Crystal, Space group, Case, Functional, Result, experimental value
ordered Mg0.5Cd0.25Zn0.25O, "P3m1, No. 156", "point defect F_O (next to 1 Cd and 3 Zn), sublattice concentration 1/16", r2SCAN meta-GGA, lattice constant a 3.333 Å; lattice constant c 10.88 Å; mean distance from the doped site to its 4 nearest neighbours 2.226 Å; change in volume per atom 1.746 %, -
spinel magnesium orthosilicate, -, "point defect Ru_Mg, sublattice concentration 1/8", HSE06 hybrid DFT, lattice constant a 5.719 Å; lattice constant c 8.081 Å; mean distance from the doped site to its 6 nearest neighbours 2.113 Å; change in volume per atom 0.984 %, -
Co7Ge6Zr4, "Im-3m, No. 229", "point defect Sn_Ge, sublattice concentration 1/12", r2SCAN meta-GGA, lattice constant a 7.864 Å; mean distance from the doped site to its 5 nearest neighbours 2.555 Å; change in volume per atom 1.474 %, -
CuMgY, "P-62m, No. 189", -, r2SCAN meta-GGA, lattice constant a 7.469 Å; lattice constant c 3.968 Å; density 4.593 g/cm³; mean distance to the nearest neighbour 2.834 Å; mean distance from Mg to its 12 nearest neighbours 3.106 Å, "a = 7.445, c = 3.995 Å"